DFT (PBEsol) run on monoclinic MoZr5 (space group C2/m), +2.4% biaxial (001) strain at constant perpendicular cell length finished: average DOS within approximately ±0.2 eV of the Fermi level = 1.369 states/eV per atom, E(ε) − E(0) = 17.50 meV atom⁻¹, mean in-plane normal stress in the tension-positive convention = 5.301 GPa
MACE-MPA-0 (machine-learned potential) run on tetragonal Rh4Ti (space group I4/mmm) (remark: without LO-TO splitting) finished: highest phonon wavenumber at q = 0 (without LO–TO splitting) = 186 cm-1
DFT (LDA) run on antiperovskite PbSr3O finished: atomic volume = 25.8 Å3/atom [measured: volume = 27.32 Å³/atom (diffraction)]
vdW-DF2 run on hexagonal SrCa2Cl6 (space group P-62m) (remark: doubtful) finished: directional harmonic mean hole mass ⟨1/mh*⟩⁻¹ = 1.177 m0
rev-vdW-DF2 run on 2H-tantalum(IV) selenide (space group P6_3/mmc), uniaxial [1-100] strain of +1.6% finished: average DOS within approximately ±0.2 eV of the Fermi level = 0.838 states/eV per atom, E(ε) − E(0) = 2.371 meV atom⁻¹, uniaxial tensile stress (negative in compression) = 2.142 GPa
BEEF-vdW run on monoclinic BiSc6As2Se3 (space group C2/m) finished: atomic volume = 22.0 Å3/atom
DFT (LDA) run on cyclohexasulfur (elemental sulfur), at p = 2 GPa finished: calculated band gap Eg = 1.56 eV [measured: S (Fddd) at ambient pressure: band gap = 2.6 eV (300 K)]
DFT (r2SCAN) run on Mg3NBi (space group Pm-3m), at 20 GPa (remark: without LO-TO splitting) finished: highest phonon wavenumber at q = 0 (without LO–TO splitting) = 602 cm-1